Calculated properties

r2SCAN meta-GGA gives rhombohedral Mo-Au compound MoAu$_{4}$ (space group R$\bar{3}$m) (remark: without LO-TO splitting) a highest optical phonon frequency at Γ of 195 1/cm.
r2SCAN meta-GGA gives trigonal Zn$_{2}$STe (space group P3m1) (+3% uniaxial strain along [11-20], other dimensions held) (remark: without LO-TO splitting) a highest optical phonon frequency at Γ of 319 1/cm.
PET-MAD-S 1.6 (machine-learned potential) predicts that orthorhombic Zn$_{6}$SeTe$_{5}$ (space group Pmm2) (remark: without LO-TO splitting) has a highest optical phonon frequency at Γ of 211 1/cm.
r2SCAN meta-GGA gives tetragonal TiSi$_{4}$C$_{5}$ (space group I$\bar{4}$) (+3.6% biaxial strain in the (001) plane) (remark: without LO-TO splitting) a highest optical phonon frequency at Γ of 783 1/cm.
PET-MAD-S 1.6 (machine-learned potential) predicts that tetragonal Hg$_{2}$Mg$_{2}$Se$_{3}$Te (space group P$\bar{4}$m2) (remark: without LO-TO splitting) has a highest optical phonon frequency at Γ of 296 1/cm.
DFT-LDA predicts that cubic tantalum indium boride Ta$_{3}$InB (space group Pm$\bar{3}$m) (remark: without LO-TO splitting) has a highest optical phonon frequency at Γ of 725 1/cm.
DFT (PBEsol) predicts that monoclinic SnGeO$_{4}$ (space group P2/c) (remark: without LO-TO splitting) has a highest optical phonon frequency at Γ of 756 1/cm.
r2SCAN meta-GGA gives MgZr2Rh (space group P4mm) (+0.5% uniaxial strain along [110]) (remark: without LO-TO splitting) a highest optical phonon frequency at Γ of 284 1/cm.
HSE06 hybrid DFT predicts that cubic Fe-Au compound FeAu$_{7}$ (space group Fm$\bar{3}$m) (remark: not the ground state; without LO-TO splitting) has a highest optical phonon frequency at Γ of 153 1/cm.
r2SCAN meta-GGA predicts that AgNiZn2 (space group P4/mmm) (on the lattice of RhNiZn2) (remark: without LO-TO splitting) has a highest optical phonon frequency at Γ of 275 1/cm.
DFT (PBEsol) gives hexagonal Pt-Pd compound PtPd$_{5}$ (space group P$\bar{6}$m2) (remark: without LO-TO splitting) a highest optical phonon frequency at Γ of 222 1/cm.
DFT (PBEsol) gives orthorhombic Sc-Ru-Al compound Sc$_{2}$Ru$_{3}$Al (space group Cmmm) (remark: without LO-TO splitting) a highest optical phonon frequency at Γ of 309 1/cm.
DFT (PBEsol) predicts that Pd3CuGa2 (space group P4/mmm) (remark: without LO-TO splitting) has a highest optical phonon frequency at Γ of 206 1/cm.
r2SCAN meta-GGA predicts that orthorhombic Mg$_{2}$ZnSSe$_{2}$ (space group Imm2) (remark: without LO-TO splitting) has a highest optical phonon frequency at Γ of 342 1/cm.
PET-OMat-S (machine-learned potential) predicts that Mg4Mn4Si3Ge (space group I4mm) (+1.5% uniaxial strain along [110]) (remark: not the ground state; without LO-TO splitting) has a highest optical phonon frequency at Γ of 357 1/cm.
r2SCAN meta-GGA predicts that Rb2SrOsO6 (space group Fm-3m) (on the lattice of K2SrOsO6) (remark: without LO-TO splitting) has a highest optical phonon frequency at Γ of 858 1/cm.
HSE06+D3(BJ) gives monoclinic indium aluminum sulfide In$_{3}$AlS$_{6}$ (space group Cm) (+3.6% shear strain between [100] and [010]) (remark: without LO-TO splitting) a highest optical phonon frequency at Γ of 556 1/cm.
PET-OMat-S (machine-learned potential) predicts that trigonal Ga$_{5}$AlPSb$_{5}$ (space group P3m1) (remark: without LO-TO splitting) has a highest optical phonon frequency at Γ of 322 1/cm.
LC-ωPBE predicts that cubic Sr$_{4}$Ga$_{6}$O$_{12}$Te (space group I$\bar{4}$3m) (on the lattice of Sr4Al6O12Te) (remark: without LO-TO splitting) has a highest optical phonon frequency at Γ of 906 1/cm.
PET-MAD-S 1.6+D3(BJ) (machine-learned potential) gives hexagonal YHBr$_{2}$ (space group P6$_{3}$/mmc) (+1.2% biaxial strain in the (0001) plane) (remark: without LO-TO splitting) a highest optical phonon frequency at Γ of 1098 1/cm.
r2SCAN meta-GGA gives hexagonal Ta-Sn compound Ta$_{2}$Sn (space group P6$_{3}$/mmc) (on the lattice of Ta2Al) (remark: without LO-TO splitting) a highest optical phonon frequency at Γ of 259 1/cm.
rVV10 predicts that Zr3S4Te2 (space group P-3m1) (+1% biaxial strain in the (0001) plane, other dimensions held) (remark: without LO-TO splitting) has a highest optical phonon frequency at Γ of 296 1/cm.
PET-OMAD-S (machine-learned potential) predicts that Sc3As2S (space group P-3m1) (+3.6% biaxial strain in the (0001) plane, other dimensions held) (remark: without LO-TO splitting) has a highest optical phonon frequency at Γ of 275 1/cm.
r2SCAN meta-GGA gives monoclinic barium yttrium zirconium oxide Ba$_{2}$YZrO$_{6}$ (space group C2/m) (remark: without LO-TO splitting) a highest optical phonon frequency at Γ of 723 1/cm.
HSE06 hybrid DFT predicts that hexagonal cesium iridium selenide CsIrSe$_{2}$ (space group P6$_{3}$/mmc) (remark: without LO-TO splitting) has a highest optical phonon frequency at Γ of 226 1/cm.
DFT (PBEsol) predicts that rhombohedral Ba-Ir-Cu compound BaIr$_{2}$Cu (space group R3m) (-3.6% biaxial strain in the (0001) plane) (remark: without LO-TO splitting) has a highest optical phonon frequency at Γ of 241 1/cm.
BEEF-vdW predicts that tetragonal potassium aluminum thallium telluride K$_{2}$AlTlTe$_{4}$ (space group I$\bar{4}$2m) (remark: without LO-TO splitting) has a highest optical phonon frequency at Γ of 277 1/cm.
DFT (PBEsol) gives monoclinic Cu$_{2}$Tl$_{2}$STe$_{3}$ (space group C2) (remark: without LO-TO splitting) a highest optical phonon frequency at Γ of 305 1/cm.
DFT (PBEsol) predicts that tetragonal silver aluminum oxide AgAlO$_{2}$ (space group I$\bar{4}$2d) (remark: without LO-TO splitting) has a highest optical phonon frequency at Γ of 803 1/cm. In the lab, AgAlO2 (3-layer polytype, R-3m) shows a highest zone-centre phonon of 711 cm⁻¹ (powder, Raman).
DFT (PBEsol) gives rhombohedral Cd$_{4}$MgS$_{4}$Se (space group R3m) (remark: without LO-TO splitting) a highest optical phonon frequency at Γ of 359 1/cm.
rVV10 gives trigonal InAl$_{3}$N$_{3}$Sb (space group P3m1) (remark: without LO-TO splitting) a highest optical phonon frequency at Γ of 719 1/cm.
DFT (PBEsol) gives BaRh2Sn (space group R-3m) (+0.75% uniaxial strain along [0001]) (remark: without LO-TO splitting) a highest optical phonon frequency at Γ of 218 1/cm.